Calculated properties

sodium hexafluorozirconate(IV) [Fm-3m, #225] by HSE06 → computed band gap 8.08 eV
thallium manganese zirconium fluoride (TlMnZrF7) [Cmcm, #63] by PBE → formation energy -2.96 eV/atom
LaEu2F7 [Imm2] by r2SCAN → computed band gap 0.47 eV
intermetallic CrMnRuIn [F-43m, #216] by r2SCAN → shear modulus 61 GPa, Young's modulus 159 GPa
rubidium magnesium iron fluoride (Rb2MgFeF6) [I4/mmm, #139] by r2SCAN → formation energy -3.11 eV/atom
Li3TeF [Pm-3m, #221] by r²SCAN+rVV10 → computed least direct gap 3.31 eV
cesium thallium iron fluoride (Cs2TlFeF6) [Fm-3m, #225] by r²SCAN+U → spin polarisation of a current along its best direction 0.0 %, largest altermagnetic splitting 0.00 eV, mean altermagnetic splitting 0.000 eV
Rb3SbS2F4 [P3m1, #156], start: HSE06 by GW (G0W0 from HSE06) → computed band gap 4.73 eV
titanium tantalum sulfide (TiTaS4) [P2/m, #10] by r²SCAN+rVV10 → volume 19.4 Å³/atom
copper zinc gallium selenide (CuZnGaSe3) [Cm, #8] by r²SCANh → computed least direct gap 1.10 eV, density 5.45 g/cm³, energy above competing phases 15 meV/atom
potassium zinc phosphide (KZn4P3) [R-3m, #166] by r²SCAN+rVV10 → volume 19.6 Å³/atom [experimental value: volume 20.19 Å³/atom (200 K, diffraction)]
CsU2O6Cl [Cmmm, #65] by r2SCAN → magnetic moment 0.00 μB/atom
barium lead bromide (BaPbBr4) [P21/m, #11] by r²SCAN+rVV10 → magnetic moment 0.00 μB/atom
vanadium(IV) carbide [P63/mmc, #194] by r2SCAN → shear modulus 243 GPa, Young's modulus 581 GPa [experimental value: VC (Fm-3m): shear modulus 159 GPa, Young's modulus 418 GPa (nanoindentation)]
cobaltic fluoride [I4/m, #87] by r²SCAN+U → density 3.63 g/cm³, energy above competing phases 12 meV/atom [experimental value: CoF3 (phase not stated): density 3.88 g/cm³ (hexagonal crystals)]
Li3VS4 [P-43m] by r2SCAN → density 1.59 g/cm³, energy above competing phases -6 meV/atom, cohesive energy 3.91 eV/atom
thorium niobium vanadium sulfide (Th2NbVS6) [P21/c, #14] by r2SCAN → density 6.37 g/cm³, cohesive energy 5.89 eV/atom, states at Fermi level 0.026 per eV per atom
iron(III) tellurate [P42/mnm, #136] by PBE → largest atomic moment 3.64 μB, magnetisation 0.00 T, lead of parallel spins over the best other order -86 meV per magnetic atom [experimental value: ordered moment 4.2 μB (tetragonal, for Fe, neutron diffraction)]
LaTeI [P21/c, #14], gap: HSE06, wavelength: 589, thickness: 500 by r²SCAN+D4 with independent particles and HSE06's gap, where absorption reaches 1 per μm (remark: by direct transitions alone, 0.08 eV above the indirect gap) → photon energy at which absorption reaches 1 per μm 2.34 eV
Mg2MnH7 [Cmme] by r2SCAN → computed band gap 2.28 eV
NbFeSi [Pnma] by PBE → volume 13.5 Å³/atom
strontium bismuth manganese oxide (Sr3Bi2Mn2O9) [Fmm2, #42] by r2SCAN → density 6.72 g/cm³, energy above competing phases 80 meV/atom, cohesive energy 4.86 eV/atom, states at Fermi level 0.11 per eV per atom
lithium iron chromium oxide (Li3Fe2CrO6) [C2/m, #12] by r²SCAN+U → formation energy -2.09 eV/atom
intermetallic SrCaBi [I4/mmm, #139] by r2SCAN → computed band gap 0.40 eV
Cs2(OH)I [P21/m, #11] by r²SCAN+rVV10 → formation energy -1.58 eV/atom
intermetallic LuNbOs2 [P4/mmm, #123], (001)-oriented surface by r2SCAN → work function 2.41 eV
hexagonal triberyllium dinitride by AFQMC on cohesion (with the RPA's size correction) → cohesive energy by AFQMC 5.25 eV per atom, share of the cohesive energy that comes from correlation 30 %
YOsB [Pnma], no spin by r2SCAN → formation energy -0.35 eV/atom
zirconium(I) bromide [P-3m1, #164] by PBE → formation energy -0.95 eV/atom
PbReO4F [P21, #4] by r²SCAN+rVV10 → computed band gap 3.65 eV
intermetallic YSc5Ga3 [P6322, #182] by PBE → largest atomic moment 0.16 μB, magnetisation 0.00 T, size of the spin polarisation at Fermi level 0.0 %, lead of parallel spins over the best other order 0.0 meV per magnetic atom
cesium thallium fluoride (CsTl3F4) [R3m, #160] by r2SCAN → volume 24.6 Å³/atom